Crystal; Space group; Method; Remark; Result; measured
KCr3O8; P-3m1; r2SCAN+U; -; "maximum local magnetic moment 2.28 μ_B; saturation magnetization 0.00 T; energetic preference for ferromagnetism over the lowest-lying alternative ordering -10.8 meV per magnetic atom"; -
Li2CrO4; Pmn2_1; HSE06; -; theoretical band gap 4.5 eV; -
calcite LuBO3; R-3c; r2SCAN+rVV10; -; "ρ_calc 6.96 g cm⁻³; E_hull (compound itself excluded from the hull) 21 meV/atom; atomisation energy per atom 7.25 eV per atom"; LuBO3 (phase not stated): density = 6.9 g/cm³
SmCrTeO6; P-31c; HSE06; 4f moments left out; net magnetization 0.0 μB/atom; -
Na2CdSe2; Cc; r2SCAN+rVV10; -; E_form -1.0 eV per atom; -
Ag2MnF6; P4_2/mnm; r2SCAN+U; -; theoretical smallest direct gap 1.34 eV; -
LaBiOSe2; R-3m; HSE06+D3; -; "theoretical smallest direct gap 1.50 eV; ρ_calc 7.33 g cm⁻³; E_hull (compound itself excluded from the hull) 14 meV/atom"; -
BaCrIr5P2; P4/mmm; r2SCAN; -; "maximum local magnetic moment 2.05 μ_B; saturation magnetization 0.00 T; magnitude of the spin polarisation of the Fermi-level density of states 0.0 %; energetic preference for ferromagnetism over the lowest-lying alternative ordering -1 meV per magnetic atom"; -
Na5Li(O2)3; R3m; r2SCAN; -; net magnetization 0.0 μB/atom; -
MgSeO3; R-3; vdW-DF3-opt2; -; "ρ_calc 3.86 g cm⁻³; E_hull (compound itself excluded from the hull) 24 meV/atom"; -
MgRh2Be4; I4/mmm; PBE; -; volume per atom 11 Å³/atom; -
LiPdRhF6; P-31c; r2SCAN; -; "ρ_calc 5.18 g cm⁻³; E_hull (compound itself excluded from the hull) -17 meV/atom; atomisation energy per atom 3.83 eV per atom"; -
CsTmZnTe3; Cmcm; r2SCAN; -; "ρ_calc 5.73 g cm⁻³; E_hull (compound itself excluded from the hull) -26 meV/atom"; density = 5.955 g/cm³ (orthorhombic, 153 K, calculated from X-ray cell)
Ag2Cu2O3; I4_1/amd; r2SCAN+rVV10; -; volume per atom 13 Å³/atom; volume = 13.22 Å³/atom (diffraction)
La2Ru3Zn14; R-3m; r2SCAN; -; E_form -0.3 eV per atom; -
Co5NiPt2; P4/mmm; r2SCAN; -; "maximum local magnetic moment 2.11 μ_B; saturation magnetization 1.37 T; magnitude of the spin polarisation of the Fermi-level density of states 69 %; energetic preference for ferromagnetism over the lowest-lying alternative ordering 117 meV per magnetic atom"; -